crystal, symmetry, case, theory, remark, result, measured
trigonal SnCdTeO₆, "P312, no. 149", -, DFT-HSE06, -, computed VBM–CBM gap 3.18 eV, -
tetragonal PtRh₂Ru, "I4/mmm, no. 139", -, AM05, -, mean atomic volume 13.7 Å3/atom, -
hexagonal Pd₅Mn, "P-62m, no. 189", under +4.5% shear between [1-100] and [11-20], PET-OMat-S (machine-learned potential), not the ground state, lowest optical phonon frequency at Γ (imaginary shown as negative) 86.44 cm-1, -
KNa2AsO4, I-42m, -, PET-OMAD-S (machine-learned potential), -, mean atomic volume 15.2 Å3/atom, -
tetragonal RhAu₂Fe, "I-4m2, no. 119", at p = 4 GPa, vdW-DF2, -, computed VBM–CBM gap 0.00 eV, -
trigonal SnCdPb₄Se₆, "P-3m1, no. 164", -, N12, -, mean atomic volume 27.5 Å3/atom, -
hexagonal scandium(III) oxide, "P6₃/mmc, no. 194", -, DFT-PBEsol, -, mean atomic volume 12.1 Å3/atom, Sc2O3 (Ia-3): volume = 11.80 Å³/atom (diffraction)
rhombohedral VMgI₄, "R-3m, no. 166", -, rVV10, -, maximum site-projected spin moment 2.782 μ_B, -
rhombohedral AlSiTe, "R-3m, no. 166", -, DFT-HSE06, -, computed VBM–CBM gap 1.51 eV, -
tetragonal LuYPAsO₈, "I-4m2, no. 119", -, SevenNet-0+D3(BJ) (machine-learned potential), -, formation enthalpy -2.81 eV atom⁻¹, -
tetragonal ZnMnLa₆N₂, "I4/mmm, no. 139", "(110)-plane biaxial strain: +2.4%, cell clamped out of plane", MACE-MPA-0 (machine-learned potential), -, E(ε) − E(0) 10.18 meV atom⁻¹; avg. in-plane stress (+ = tension) 2.615 GPa, -
tetragonal InBN₂, "I-42d, no. 122", -, revTPSS, -, computed lowest direct bandgap 1.744 eV, -
trigonal Zn₃CdCa₂Te₆, "P3m1, no. 156", -, PET-OMat-S (machine-learned potential), -, lowest optical phonon frequency at Γ (imaginary shown as negative) -33.20 cm-1, -
monoclinic Cd₃SbBr₂Cl, "Pm, no. 6", -, sX-LDA, -, computed VBM–CBM gap 0.96 eV, -
trigonal LaCa₂S₃, "P-3m1, no. 164", -, DFT-r2SCAN, -, DOS within ~0.2 eV of EF 0.268 states/eV per atom; isotropic shear modulus μ (Hill approximation) 42.67 GPa; Young's modulus (Voigt–Reuss–Hill average) 105.7 GPa; C11 119.6 GPa; C12 34.87 GPa; C13 46.28 GPa, -
monoclinic Hg₂Br₃I, "Cm, no. 8", -, BEEF-vdW, -, formation enthalpy -0.55 eV atom⁻¹, -
tetragonal Ag₂AuHf, "I4/mmm, no. 139", -, PET-OMat-S (machine-learned potential), -, lowest optical phonon frequency at Γ (imaginary shown as negative) 90.17 cm-1, -
tetragonal CoZr₂, "I4/mcm, no. 140", -, DFT-HSE06, without LO-TO splitting, highest optical phonon frequency at Γ 212 cm-1, -
tetragonal Bi₂Ca₅O₂, "P4/mmm, no. 123", -, MACE-MPA-0 (machine-learned potential), -, bulk elastic modulus 44 GPa, -
orthorhombic Sn₂Pb₂HgTe₅, "Imm2, no. 44", -, DFT-HSE06, -, formation enthalpy -0.29 eV atom⁻¹, -
rhombohedral AgSr₂NaCl₆, "R3, no. 146", -, DFT-r2SCAN, -, density 3.042 g/cm^3; mean distance to the closest neighbouring atom 2.757 Å; unit-cell parameter a 7.147 Å; unit-cell edge length c 19.20 Å; mean bond length between the Ag site and its 6 nearest neighbours 2.802 Å, -
tetragonal InCd₂KSe₄, "I-42m, no. 121", +2% (001) biaxial strain, DFT-r2SCAN, -, lowest optical phonon frequency at Γ (imaginary shown as negative) 43.32 cm-1, -
monoclinic Al₂Ti, "P2₁/m, no. 11", -, rVV10, -, DOS within ~0.2 eV of EF 0.745 states/eV per atom, -
orthorhombic calcium thioaluminate, "Cccm, no. 66", -, PET-OMat-S (machine-learned potential), -, isotropic shear modulus μ (Hill approximation) 21.95 GPa; Young's modulus (Voigt–Reuss–Hill average) 55.43 GPa; Poisson's ratio νH in the Hill approximation 0.263; aggregate compressional wave velocity VP 5.377 km s⁻¹; S-wave velocity of the polycrystalline material 3.051 km s⁻¹; ΘD (elastic) 358.5 K, -